Compound & Symmetry & Theory & Cell volume per atom [Å³ per atom] & measured \\
\hline
Sc$_3$BiS$_6$ & P2$_1$/m & DFT-LDA & 19.9 & - \\
TiNbMnRu & P4mm & r2SCAN meta-GGA & 14.4 & - \\
Y$_3$LuZn$_4$P$_4$O$_4$ & Pm & MACE-MPA-0+D3(BJ) (machine-learned potential) & 16.2 & - \\
CsK$_2$InF$_4$ & Cm & HSE06 hybrid DFT & 23.7 & - \\
TiTa6W & Pm-3 & DFT (PBEsol) & 17.5 & - \\
Rh$_{21}$NiPt$_2$ & Immm & r2SCAN meta-GGA & 13.8 & - \\
NaFeP & P4/nmm & DFT (PBEsol) & 15.7 & - \\
Ti$_6$Ni$_2$N & C2/m & r2SCAN meta-GGA & 14.0 & - \\
La4Zn4Si3Ge & C2 & DFT (PBEsol) & 21.7 & - \\
SrCeN2 & R-3m & MACE-MPA-0+D3(BJ) (machine-learned potential) & 17.0 & volume = 17.00 Å³/atom (diffraction) \\
MgCdHgTe$_3$ & Cm & r2SCAN meta-GGA & 34.8 & - \\
Co$_7$Ni & Immm & DFT (PBEsol) & 10.4 & - \\